DFT results

- Y$_3$RuO$_6$ (21-34) surface (R-3, no. 148): r²SCAN surface energy γ 1.4 J m-2
- TiSn2O6 (P42/mnm), gap: G0W0, wavelength: 589, thickness: 500: r²SCAN with independent particles and G0W0's gap, where absorption reaches 1 per μm (remark: 0.87 eV above the gap) E(α = 1 μm⁻¹) 4.82 eV
- MgCd2S3 (Cmc21): r²SCAN rigidity modulus 18 GPa, Young's modulus of elasticity 49 GPa
- nickel selenate (NiSeO$_4$) (Cmcm, no. 63): r²SCAN+DMFT at 600 K, paramagnetic maximum root-mean-square z component of the instantaneous local moment in DMFT 1.91 Bohr magnetons, maximum single-axis long-lived local moment of the paramagnetic phase from DMFT 1.88 Bohr magnetons, paramagnetic bandgap E$_g$ calculated with DMFT 4.47 eV
- P2-sodium cobalt oxide (P6$_3$/mmc, no. 194): r²SCANh atomic volume 9 A^3/atom
- antiperovskite Rb3AuO (Pm-3m): AFQMC on the volume (with the RPA's size correction) bulk modulus K calculated with AFQMC 19 GPa, V$_{AFQMC}$ 33.19 A^3/atom, auxiliary-field quantum Monte Carlo correction to the volume -0.7 % [experiment: volume = 33.29 Å³/atom (diffraction)]
- CoNi$_4$Be (P4/mmm, no. 123): r²SCAN atomic volume 10 A^3/atom
- Ti$_4$ZnBi$_2$ (I4/mcm, no. 140): r²SCAN magnetic moment 0.7 μB/atom
- LiAl$_2$Te$_3$I (Pma2, no. 28): r²SCAN+rVV10 B$_0$ 26 GPa
- TiCuSi (Pnma, no. 62): r²SCAN B$_0$ 161 GPa
- β-aluminum titanate (011) surface (Cmcm, no. 63): r²SCAN surface energy γ 1.0 J m-2
- Ag2InGaTe4 (I-4): r²SCAN+rVV10 rigidity modulus 15 GPa, Young's modulus of elasticity 41 GPa
- anti-K2NiF4-type Ca$_4$Sb$_2$O: AFQMC on cohesion (against r²SCAN+rVV10) auxiliary-field quantum Monte Carlo correction to the cohesive energy -0.31 eV/atom
- FeIrO$_4$ (I4$_1$md, no. 109): r²SCAN largest site-resolved magnetic moment 3.63 Bohr magnetons, net magnetization 0.00 T, energy of the lowest non-ferromagnetic order relative to the ferromagnetic state -11 meV per magnetic atom
- Ti$_2$ZnGa (P4/mmm, no. 123): r²SCAN atomic volume 16 A^3/atom
- MoBr$_2$Cl$_2$ (P2/c, no. 13): r²SCAN+D4 formation enthalpy -0.9 eV/atom
- double perovskite NiMnSc$_2$O$_6$: r²SCAN+U B$_0$ 201 GPa
- 2H-niobium disulfide: r²SCAN+rVV10 magnetic moment 0.0 μB/atom
- CoFe$_3$(PO$_4$)$_4$ (Pm, no. 6): r²SCAN+U ρ$_{calc}$ 3.68 g/cc, energy relative to competing phases 20 meV per atom
- AlSi$_6$P (R3m, no. 160): r²SCAN B$_0$ 90 GPa
- HfZr$_3$Se$_6$ (131) surface (C2/m, no. 12): r²SCAN workfunction 3.9 eV
- CaTi$_2$Ir$_2$ (I4/mmm, no. 139): r²SCAN formation enthalpy -0.8 eV/atom
- TiSnSb (001) surface (Fddd, no. 70): r²SCAN surface energy γ 1.0 J m-2
- seleninyl fluoride (SeOF$_2$) (Pca2$_1$, no. 29): HSE calculated E$_{gap}$ 5.5 eV